Computed values

crystal; symmetry; system; method; remark; calculated min. direct gap [eV]; experiment
zinc-blende GaSb; F-43m; -1.5% uniaxial strain along [110]; LDA; doubtful: the gap is so narrow that the bands may be crossed or inverted; 0.093; unstrained GaSb (sphalerite, F-43m): band gap = 0.72 eV (at Γ)
KLaSiS4; P2_1/m, #11; -1.2% (001) biaxial strain; HSE06@PBE; -; 3.728; -
sodium monoxide; Pn-3m, #224; -; PBEsol; -; 0.637; -
PbTiO2S; Pmm2; at 9 GPa; LAK; -; 0.943; -
rhombohedral Al4C3; R-3m; +3% biaxial strain in the (0001) plane, other dimensions held; SCAN; -; 2.260; -
SnMoS4; P-6m2, #187; -; LDA (VWN); doubtful: the gap is so narrow that the bands may be crossed or inverted; 1.156; -
aluminium trichloride; Pm-3m, #221; -; GW (G₀W₀@PBE); -; 3.499; -
ordered Hf0.25Ti0.25Zr0.5O2; I-42m, #121; -1.5% (110) biaxial strain; revTPSS; -; 3.619; -
ordered Sc0.5Al0.5N; P3m1, #156; -; LDA; -; 2.990; -
high quartz (silicon(IV) oxide); -; uniaxial strain ε = +1.5% along [1-100]; HSE06@PBE; -; 7.652; unstrained SiO2 (P42/mnm): optical gap = 8.75 eV (single crystal, 290 K, optical absorption threshold)
ordered Hf0.5Zr0.5O2; P-4m2, #115; shear strain of +1.5% between the [001] and [110] directions; LDA; -; 4.274; -
Sr2H2ClBr; P4mm, #99; 16 GPa; PBEsol; -; 2.588; -
AgMg2GaS4; Pmn2_1, #31; -; PBEsol; -; 2.161; -
K2SrH2Br2; P4/mmm, #123; 2 GPa; PBE+D3; -; 2.867; -
beta-bismuth(I) iodide; C2/m, #12; +1% (100) biaxial strain; PBEsol+D3(BJ); -; 0.532; BiI (C2/m): band gap = 0.14 eV (ARPES on cleaved)
ordered Sn0.25Si0.75O2; P3, #143; fixed GeSi3O8 cell; HSE06; -; 5.481; -
BaPbSr2Hf4O12; I4/mmm, #139; +1% (001) biaxial strain; PBE0@PBE; -; 5.995; -
GeSi5C6; P3m1, #156; uniaxially strained by +3% along [11-20], zero transverse strain; HSE06@PBE; -; 4.082; -
tetragonal plumbous oxide; -; +2.25% (001) biaxial strain; r2SCAN+rVV10; -; 2.507; unstrained PbO (P4/nmm): smallest direct gap = 2.84 eV (300 K, optical absorption)
Cs2SiSe3; C2/m, #12; shear strain of +5.4% between the [001] and [010] directions; HSE06; -; 3.247; -
Mo3SnS5Se3; P3m1, #156; -; LDA; doubtful: the gap is so narrow that the bands may be crossed or inverted; 0.561; -
Zn2Sn3O8; C2/m, #12; -; PBE0@PBE; -; 3.952; -
wurtzite MgTe; P63mc; +1.6% biaxial strain in the (11-20) plane; GW (G₀W₀@PBE); -; 3.369; unstrained MgTe (β, wurtzite, P63mc): band gap = 3.49 eV (direct)
zinc-blende ZnSe; F-43m; -; PBE+U; -; 1.484; band gap = 2.58 eV (298 K, direct)
CaCH2O3Cl; C2/m, #12; -; HSE06@PBE; -; 5.258; -
Ga2Al4As3Sb3; Cm, #8; shear strain of +6.75% between the [100] and [010] directions; PBE0@PBE; -; 1.395; -
zirconium orthogermanate; Cmmm, #65; -; GW (G₀W₀@PBE); -; 2.761; -
AlBN2; Imm2; -; r2SCAN+D3(BJ); -; 3.311; -
carbon; Fd-3m, #227; +3% (110) biaxial strain; HSE06; -; 6.232; unstrained C (diamond, Fd-3m): smallest direct gap = 7.12 eV (single crystal, 133 K, reflectance)
paraelectric LiNbO3; R-3c; at 12 GPa; PBE; -; 2.824; LiNbO3 (R3c) at ambient pressure: smallest direct gap = 4.3 eV (single crystal, 298 K, direct transition)
ordered Si0.5Ge0.5; R-3m, #166; -0.5% (11-20) biaxial strain; PBE0@PBE; -; 2.077; -
Mo4Se5Te3; Pm; -1.5% biaxial strain in the (001) plane, other dimensions held; HSE06; -; 1.274; -